* TaPd$_2$ intermetallic (space group Cmcm), -0.8% biaxial strain in the (001) plane: r2SCAN-L average volume per atom 16 A^3/atom [experimental value: unstrained TaPd2 (Immm): volume 15.36 Å³/atom (diffraction)]
* Ga2Al3P3As2 (space group Imm2): PET-OMAD-S (machine-learned potential) average volume per atom 21 A^3/atom
* chalcopyrite AgInTe$_2$, -0.8% biaxial strain in the (100) plane: DFT (r2SCAN) average volume per atom 34 A^3/atom [experimental value: unstrained AgInTe2 (I-42d): volume 33.02 Å³/atom (diffraction)]
* Zr3In (space group P63/mmc): hybrid DFT (HSE06) average volume per atom 22 A^3/atom [experimental value: Zr3In (Pm-3m): volume 22.18 Å³/atom (diffraction)]
* In$_3$GaSbAs$_3$ (space group P3m1): DFT (LDA) average volume per atom 28 A^3/atom
* copper germanide Cu$_3$Ge (space group Pm$\bar{3}$m): r2SCAN+D3(BJ)+SOC average volume per atom 12 A^3/atom
* MgZnSn$_2$Se$_3$Te (space group Cm): DFT-PBEsol average volume per atom 27 A^3/atom
* GaAl$_3$N$_3$As (space group Cm): DFT-PBEsol average volume per atom 13 A^3/atom
* Mo2Si (space group I4/mcm): DFT-PBEsol average volume per atom 14 A^3/atom
* CdZn$_3$GeO$_6$ (space group R3m): SevenNet-0+D3(BJ) (machine-learned potential) average volume per atom 12 A^3/atom
* Au$_2$GeSe$_3$ (space group Cc): DFT-PBEsol average volume per atom 24 A^3/atom
* Cs$_2$Ag$_2$HfSe$_3$S (space group P1): MACE-MPA-0 (machine-learned potential) average volume per atom 33 A^3/atom
* Fe$_3$Co$_2$ intermetallic (space group Fmmm): DFT (r2SCAN) average volume per atom 11 A^3/atom
* Y$_3$NiCu$_2$Al$_3$ intermetallic (space group P$\bar{6}$2m): r2SCAN+rVV10 average volume per atom 19 A^3/atom
* HfAu$_2$Zn intermetallic (space group P4/mmm): DFT (r2SCAN) average volume per atom 17 A^3/atom
* HfNi$_6$Al intermetallic (space group P4/mmm): DFT-PBEsol average volume per atom 12 A^3/atom
* alpha-Ti (space group P6$_3$/mmc), +1% uniaxial strain along [11-20]: DFT-PBEsol average volume per atom 17 A^3/atom [experimental value: unstrained Ti (P63/mmc): volume 17.64 Å³/atom (diffraction)]
* hafnium vanadium carbide HfV$_3$C$_4$ (space group Pmm2): hybrid DFT (HSE06) average volume per atom 12 A^3/atom
* tantalum titanium nitride TaTiN (space group P4/nmm): HISS+SOC average volume per atom 12 A^3/atom
* cadmium manganese iodide Cd$_2$MnI$_6$ (space group P$\bar{3}$1m): rVV10 average volume per atom 36 A^3/atom
* BeCdSi$_2$Bi$_4$ (space group I$\bar{4}$): PET-OMat-S (machine-learned potential) average volume per atom 31 A^3/atom
* SrAgO2 (space group P4/mmm), -0.8% uniaxial strain along [001]: DFT (LDA) average volume per atom 14 A^3/atom
* HgI$_2$Cl (space group P1): HSE06+D3 average volume per atom 40 A^3/atom
* magnesium aluminum selenide MgAl$_2$Se$_4$ (space group Fd$\bar{3}$m): DFT (r2SCAN) average volume per atom 22 A^3/atom